Calculations on BaSbCl (No. 9) (ε_[010] = +1.5%, uniaxial) with DFT (PBEsol) yield a volume of 36 Å³ per atom.
With DFT (r2SCAN), we obtain for ZrTi4N5 (R-3m) (+1.6% biaxial strain in the (0001) plane) a density of states within about 0.2 eV of the Fermi level of 0.386 states/eV per atom.
Calculations on SiTeO$_4$ (No. 65) (P = 20 GPa) with PBE+D3(BJ) yield a volume of 10 Å³ per atom.
Calculations on an isolated sheet of BiSnSbSe$_4$ with DFT (PBE) (remark: doubtful) yield an electron affinity of 5.0 eV.
Calculations on Zn$_2$Ge$_3$Sn$_3$O$_8$ (No. 99) with r2SCAN+rVV10 (remark: doubtful: it includes the strain energy of another functional's geometry) yield a formation energy of -1.2 eV per atom.
With B3LYP, we obtain for Ge$_2$Sc$_2$Te$_5$ (No. 164) (+1.5% [0001] uniaxial strain, lateral dimensions fixed) a computed smallest direct gap of 1.615 eV.
Calculations on InSc$_3$N$_4$ (No. 166) with DFT (PBEsol) yield an elastic constant C33 of 398.8 GPa and an elastic constant C44 of 113.3 GPa.
With DFT (LDA), we obtain for NaBr (No. 221) a mean electron effective mass of 0.27 electron masses.
With PET-MAD-S 1.6 (machine-learned potential), we obtain for Ga$_3$NPAs (No. 8) a shear modulus (Hill average) of 58.57 GPa and a Young's modulus (Hill average) of 145.8 GPa.
With DFT (PBEsol), we obtain for rutile-type CaBr$_2$ (ε_[110] = +1%, uniaxial) a volume of 33 Å³ per atom. When unstrained CaBr2 (Pnnm) is measured, the volume is 32.74 Å³/atom (diffraction).
Calculations on MgCd$_2$Se$_3$ (No. 156) (ε_[1$\bar{1}$00] = +3%, uniaxial) with r2SCAN0 (remark: doubtful: it includes the strain energy of another functional's geometry) yield an energy relative to the unstrained cell of 2.781 meV/atom.
With DFT (PBEsol), we obtain for AlBP$_2$ (No. 160) (P = 4.5 GPa) a volume of 15 Å³ per atom.
Calculations on Mn$_2$CaTe$_3$ (No. 164) with DFT (r2SCAN) (remark: not the ground state) yield a volume of 27 Å³ per atom.
With PBE0, we obtain for In2GaPSb2 (I-4m2) (+1% uniaxial strain along [001]) a computed smallest direct gap of 0.964 eV.
With DFT (r2SCAN), we obtain for GaCuRe$_2$ (No. 123) a density of states within about 0.2 eV of the Fermi level of 0.688 states/eV per atom and a mean Fermi velocity of 4.978 10⁵ m/s.
With DFT (PBEsol), we obtain for an isolated sheet of TaS$_2$ (remark: without LO-TO splitting) a highest zone-center phonon frequency of 376 cm⁻¹.
With DFT (PBEsol), we obtain for ZnCdF$_4$ (No. 65) (-3% [100] uniaxial strain, lateral dimensions fixed) a mean distance to the nearest neighbour of 2.033 Å, a shortest distance from F to its first shell of neighbours of 1.944 Å and a longest distance from F to its first shell of neighbours of 2.227 Å.
With DFT (PBEsol), we obtain for ZnCdSeTe (No. 156) (ε_[11$\bar{2}$0] = +0.8%, uniaxial) a computed band gap of 0.0 eV.
Calculations on Y2Ti2O5S2 (I4/mmm) (at 12 GPa) with HSEsol yield a computed band gap of 1.8 eV. As measured, Y2Ti2O5S2 (I4/mmm) at ambient pressure has a band gap of 1.9 eV.
Calculations on CSi$_2$ (No. 156) with DFT (LDA) yield a formation energy of 0.2 eV per atom.
With optB88-vdW, we obtain for L12 Zn$_3$Ti a density of states within about 0.2 eV of the Fermi level of 0.824 states/eV per atom, a mean Fermi velocity of 3.473 10⁵ m/s, a shear modulus (Hill average) of 42.47 GPa, a Young's modulus (Hill average) of 111.3 GPa, an elastic constant C11 of 125.3 GPa and an elastic constant C12 of 83.82 GPa.
With DFT (PBE), we obtain for MnCdTe$_2$ (No. 122) (remark: not the ground state) a computed band gap of 0.4 eV. In the lab, MnCdTe2 (alloy, F-43m) shows a band gap of 2.2 eV (293 K, optical absorption edge).
Calculations on BaMnSb2 (I4/mmm) (-0.5% biaxial strain in the (001) plane) with hybrid DFT (HSE06) yield a net magnetic moment of 0.0 μB per atom.
With DFT (r2SCAN), we obtain for AlCuCaSb$_2$ (No. 156) (+0.75% (0001) biaxial strain) a computed band gap of 0.0 eV.
Calculations on an isolated sheet of Ga$_2$Hg$_2$SSe$_3$ (lattice fixed to that of In$_2$Ga$_2$SSe$_3$) with DFT (r2SCAN) (remark: doubtful) yield a work function of 6.2 eV.
With DFT (LDA), we obtain for YAlSe3 (R32) (-3% biaxial strain in the (0001) plane) a computed smallest direct gap of 1.097 eV.
With DFT (PBE), we obtain for WC-type TaC (P-6m2) a volume of 11 Å³ per atom. When TaC (Fm-3m) is measured, the volume is 11.04 Å³/atom (diffraction).
With DFT (PBEsol), we obtain for hcp Ir (No. 194) ((0001) plane strained biaxially by -3%, remaining dimensions unchanged) a density of states within about 0.2 eV of the Fermi level of 1.051 states/eV per atom, a mean Fermi velocity of 6.142 10⁵ m/s, an energy relative to the unstrained cell of 77.88 meV/atom and a mean in-plane stress, positive in tension of -32.00 GPa.
With DFT (LDA), we obtain for MgZn2O3 (Cm) (+0.8% uniaxial strain along [100]) a hole mass (harmonic mean over directions) of 0.672 m_e.
Calculations on Mo2S2SeTe (P3m1) (+2% uniaxial strain along [0001]) with PET-MAD-S 1.6+D3(BJ) (machine-learned potential) yield a volume of 20 Å³ per atom.
Calculations on Ti$_4$CaSrBa$_2$O$_{12}$ (No. 139) with DFT (PBEsol) yield a lattice constant a of 7.867 Å, a lattice constant c of 7.834 Å, a density of 5.382 g/cm³, a mean distance to the nearest neighbour of 2.120 Å, a shortest distance from Ca to its first shell of neighbours of 2.712 Å and a longest distance from Ca to its first shell of neighbours of 2.836 Å.
With MACE-MPA-0 (machine-learned potential), we obtain for GaInNAs (No. 160) (-3% (0001) biaxial strain) an energy relative to the unstrained cell of 17.30 meV/atom and a mean in-plane stress, positive in tension of -4.758 GPa.